Within DFT (PBEsol), Ba2Rh4Ge2AsP in Amm2 is found to have a longitudinal sound speed in the polycrystalline material of 4.335 km/s, a S-wave velocity of the polycrystalline material of 2.450 km/s and a Debye temperature from elastic constants of 296.5 K.
L21 Ru2MnGa was studied in DFT (PBEsol) (remark: not the ground state), where its density of states N(E) averaged over approximately EF ± 0.2 eV equals 0.335 states/eV per atom, its average band velocity magnitude at EF equals 3.479 10⁵ m/s, its degree of spin polarisation around EF equals 62.80 % and its largest on-site spin moment equals 2.501 Bohr magnetons.
Within DFT (PBEsol), Ag1 Al2 Au1 in P4mm (remark: doubtful: the cell and its end members may not have kept one structure) is found to have a mixing enthalpy with respect to P4/nmm AuAl and P4/nmm AgAl of 6.473 meV/atom.
monoclinic Cu2GeS3 in Cc was studied in hybrid DFT (HSE06), where its V/N equals 18.6 A^3/atom.
Within DFT (r2SCAN), VNi in P4/mmm is found to have a lowest zone-centre optic mode frequency (negative when imaginary) of 206.7 cm^-1.
Within DFT (PBEsol), Fr2 I6 Mg1 Zn1 in P-3m1 (remark: without LO-TO splitting) is found to have a top zone-centre optical mode of 233 cm^-1.
Ag3 Al1 Sn2 Sr6 in C2 (+1% uniaxial strain along [001]) was studied in DFT (r2SCAN), where its V/N equals 33.4 A^3/atom.
Within rev-vdW-DF2, S1 Se5 Sn3 in P3m1 is found to have a ΔEf of -0.32 eV/atom.
Ag2 Ca1 Sr1 in Amm2 was studied in hybrid DFT (HSE06), where its calculated bandgap equals 0.00 eV.
As2 Ba1 Ti1 in P6_3/mmc (on the lattice of BaHfAs2) was studied in DFT (r2SCAN), where its avg. NN distance rNN equals 2.861 angstrom and its average distance from the Ti site to its 6 nearest neighbors equals 2.713 angstrom.
Hf2TiS6 in P-3m1 was studied in vdW-DF3-opt1, where its calculated minimum vertical band gap equals 0.424 eV.
full-Heusler MnCo2Sn (+1.12% shear strain between [110] and [001]) was studied in DFT (PBEsol), where its magnetization M equals 1.25 μ_B/atom. When unstrained MnCo2Sn (Fm-3m) is measured, the saturation moment per atom is 1.27 μB (saturation magnetisation).
Within DD-r2SCANH, Cd2 Mg2 S1 Se3 in P3m1 (+1% biaxial strain in the (11-20) plane) is found to have a calculated bandgap of 2.84 eV.
Within MN15, Ge1 Se2 in I-42d (-1.5% biaxial strain in the (110) plane) is found to have a calculated bandgap of 4.10 eV. In experiments on unstrained Ge1 Se2 (amorphous), the optical gap is 2.1 eV (298 K).
Within SevenNet-0 (machine-learned potential), B6N5As in Pmm2 is found to have a G_VRH of 157.2 GPa, a Young's modulus (Voigt–Reuss–Hill average) of 387.4 GPa, a Poisson's ratio (Hill) of 0.232, an empirically estimated Vickers hardness of 23.74 GPa, a longitudinal sound speed in the polycrystalline material of 10.39 km/s and a S-wave velocity of the polycrystalline material of 6.137 km/s.
H4 La4 S2 Se1 Te1 in C2/m (+1.6% biaxial strain in the (001) plane) was studied in DFT (r2SCAN), where its a-axis length equals 17.89 angstrom, its lattice parameter b equals 4.187 angstrom, its cell parameter along the c axis equals 7.118 angstrom, its volumetric mass density equals 5.677 g/cc, its avg. NN distance rNN equals 2.618 angstrom and its smallest first-neighbour distance of lanthanum equals 2.349 angstrom.